Simulation summary

crystal, space group, theory, calculated band gap E_g [eV], lab value
zinc(II) sulfide, P6₂22, HSE06+D3, 2.89, ZnS (phase not stated): band gap = 3.6 eV (bulk)
BaYAgTe3, Cmcm, an optimally tuned hybrid with spin-orbit coupling, 1.45, -
high-barium disilicate, -, DD-r2SCANH with spin-orbit coupling, 8.75, -
ZnHf₃Si₃, C2/m, r2SCAN meta-GGA, 0.00, -
Hf₂Te, P6₃/mmc, r2SCAN meta-GGA, 0.00, -
wolframite-type magnesium tungsten oxide, P2/c, evGW0, 5.70, "band gap = 4.06 eV (wolframite, monoclinic)"
Sr3GeO, Pnma, HSE06 hybrid DFT, 0.73, -
BiSr₂KO₅, Immm, HSE06 hybrid DFT, 2.80, -
Li2Nb4O11, C2/c, r2SCANh, 3.96, -
AIS, Pna2₁, an optimally tuned hybrid with spin-orbit coupling, 1.91, "band gap = 1.96 eV (orthorhombic, single crystal)"
TiSc₂O₅, Cmc2₁, HSE06 hybrid DFT, 5.05, -
GaCa₃SbO₇, I4mm, HSE06 hybrid DFT, 3.72, -
CdCu₂O₄, I4₁/a, DD-r2SCANH with spin-orbit coupling, 1.43, -
ZrW7, P4/mmm, optB86b-vdW, 0.00, -
Ti₂PbCaO₆, Pmc2₁, DFT (PBEsol), 2.07, -
nickel stannate, R-3, HSE06 hybrid DFT, 3.36, -